Calculated properties

crystal & space group & system & observed & theory & polycrystalline Poisson's ratio ν (Hill average) & polycrystalline P-wave velocity [km/s] & transverse sound velocity v$_t$ of the polycrystalline aggregate [km/s] & elastic Debye temperature θ$_D$ [K] \\
\hline
B1 CsCl & - & - & CsCl (CsCl type, Pm-3m): longitudinal speed of sound = 2.809 km/s (298 K, Hill average from single-crystal constants, ultrasonic pulse), transverse speed of sound = 1.576 km/s (293 K, Hill average from single-crystal constants, ultrasonic pulse); CsCl (Pm-3m): Poisson's ratio = 0.264 (isotropic value compiled from measured elastic data), Debye temperature = 180 K (calorimetric, approximate high-temperature limit) & DFT-LDA & 0.330 & 2.836 & 1.428 & 141.8 \\
Rh$_3$LuB & Pm$\bar{3}$m, no. 221 & - & - & GGA-PBEsol & 0.288 & 5.470 & 2.985 & 411.0 \\
AlBN$_2$ & P$\bar{4}$m2, no. 115 & biaxial ε$_∥$ = +2%, (110) plane & - & GGA-PBEsol & 0.216 & 11.98 & 7.210 & 1176 \\
antiperovskite Sr$_3$NSb & Pm$\bar{3}$m, no. 221 & - & - & GGA-PBEsol & 0.178 & 4.654 & 2.913 & 317.7 \\
rock-salt CsI & - & - & CsI (CsCl type, Pm-3m): Poisson's ratio = 0.26, longitudinal speed of sound = 2.225 km/s (286 K, Hill average of single-crystal elastic constants, ultrasonic pulse), transverse speed of sound = 1.276 km/s (286 K, Hill average from single-crystal constants, ultrasonic pulse), Debye temperature = 120 K (calorimetric) & GGA-PBE & 0.292 & 1.957 & 1.062 & 89.88 \\
rock-salt MgSe & Fm-3m & at 4.5 GPa & - & GGA-PBEsol & 0.240 & 5.820 & 3.405 & 421.0 \\
A15 Cr$_3$Si & - & - & Poisson's ratio = 0.286; Cr3Si (Pm-3n): Debye temperature = 439 K (film, Bloch-Grüneisen fit with parallel resistor, resistivity fit) & GGA-PBEsol & 0.242 & 8.466 & 4.941 & 731.0 \\
cubic Li$_2$S & - & - & - & GGA-PBEsol & 0.185 & 7.179 & 4.464 & 593.1 \\